Computed values

formula & space group & system & functional & remark & result & experiment \\
\hline
ordered Mn$_{3}$Ge$_{0.5}$Si$_{0.5}$ & #123 & - & r2SCAN & - & elongation of the equilibrium crystal shape 1; particle flatness (Wulff model) 1.04; Wulff-shape surface energy Σγ_hkl A$_{hkl}$/ΣA_hkl 1.678 J/m²; nanoparticle formation energy (size 5 nm) -0.050 eV/atom; sphericity of the equilibrium crystal shape 0.92 & - \\
Bi$_{2}$In$_{3}$S$_{7}$ & #36 & - & r2SCAN+rVV10 & - & V/N 24.5 Å^3/atom & - \\
T2-MgAl$_{2}$C$_{2}$ & - & - & r2SCAN+rVV10 & - & V/N 11.3 Å^3/atom & volume 11.49 Å³/atom (298 K, diffraction) \\
ZrInAl & I41/amd & - & PBEsol & - & modulus of elasticity in shear 67 GPa; elastic modulus 165 GPa & - \\
(213) Pt$_{2}$MnAl surface & #139 & - & r2SCAN & - & surface energy γ 1.70 J/m² & - \\
Pb$_{8}$Sn$_{7}$WTe$_{16}$ & #8 & - & r2SCAN+rVV10 & the magnetic order is undecided & maximum magnetic moment on an individual atom 2.27 Bohr magnetons; μ$_{0M}$ 0.04 T; abs(P(E$_{F}$)) 86 %; energy change from FM to the most stable non-FM ordering 3 meV per magnetic atom & - \\
M′-NdTaO$_{4}$ & - & - & r2SCAN & - & K$_{0}$ 159 GPa & - \\
HfGe2O6 & C2/c & - & G0W0 from r2SCAN & - & calculated E$_{g}$,dir − E$_{g}$ (G0W0, no excitonic effects) 0.04 eV & - \\
(010) ordered Hf$_{0.75}$Ti$_{0.25}$V$_{2}$ surface & #8 & - & r2SCAN & - & work function Φ 3.72 eV & - \\
RuTe$_{8}$S$_{7}$O$_{32}$ & #1 & - & r2SCAN & the magnetic order is undecided & maximum magnetic moment on an individual atom 0.90 Bohr magnetons; μ$_{0M}$ 0.03 T; energy change from FM to the most stable non-FM ordering 0.0 meV per magnetic atom & - \\
(102) Ga$_{4}$GeSb$_{2}$Te surface & #82 & - & r2SCAN & - & surface energy γ 0.59 J/m² & - \\
NaSn$_{3}$Se$_{6}$ & #12 & neutral Se vacancy, in the selenium-rich limit & r2SCAN & - & E$_{form}$ 1.16 eV & - \\
ScNi$_{4}$P$_{3}$ & #123 & - & r2SCAN & - & V/N 12.4 Å^3/atom & - \\
orthorhombic MnNiGe & #62 & - & r2SCAN & - & calculated band gap 0.00 eV & - \\
Sr24Hf5TiO36 & P-3 & - & r2SCAN & - & magnetization M 0.00 μB/atom & - \\
ordered Mn$_{5}$Sn$_{1.5}$Ge$_{1.5}$ & #189 & double counting: fixed, kelvin: 600 & r2SCAN+DMFT at 600 K with a fixed double counting, paramagnetic & - & DMFT gap in the paramagnetic phase 0.0 eV; maximum persistent local magnetic moment along one axis in the paramagnetic state (DMFT) 3.46 Bohr magnetons; highest DMFT-calculated instantaneous local moment along the quantization axis 3.63 Bohr magnetons & - \\
Sr2Au3Hg & Cm & - & r2SCAN+rVV10 & - & magnetization M 0.00 μB/atom & - \\
(001) ZrTiIr surface & #74 & - & r2SCAN & - & surface energy γ 2.54 J/m² & - \\
Sc$_{2}$Se$_{2}$S & #12 & - & DD-RSH-CAM with spin-orbit coupling & - & calculated band gap 1.69 eV & - \\
InSiS$_{3}$ & #148 & - & HSE06 & - & V/N 24.5 Å^3/atom & - \\
La$_{5}$Bi$_{3}$ & #193 & - & r2SCAN+rVV10 & - & K$_{0}$ 54 GPa & - \\
Pd₃NdSi₂ & Imma & - & r2SCAN & - & modulus of elasticity in shear 57 GPa; elastic modulus 152 GPa & - \\
La$_{4}$Rh$_{7}$Bi$_{6}$ & #229 & - & r2SCAN & - & modulus of elasticity in shear 42 GPa; elastic modulus 110 GPa & - \\
CaFePH & P4/nmm & - & HSE06 & - & calculated band gap 0.69 eV & - \\